DFT results

crystal; space group; functional; average volume per atom [A^3/atom]; measured
Ga3Pd5; Pbam; PBEsol; 14; volume 14.35 Å³/atom (diffraction)
MoCr7Cs24O28; P1; r2SCAN+U; 24; -
Ti6BaO13; P-1; r²SCAN; 13; volume 11.44 Å³/atom (diffraction)
HfTbN2; R-3m; r²SCAN; 13; -
MgNb2Ru3; P4/mmm; r²SCAN; 16; -
CrCa26F54; Immm; r²SCAN; 13; -
IrNi5; C2/m; PBEsol; 11; -
HgTb4S2; Cmcm; r²SCAN; 25; -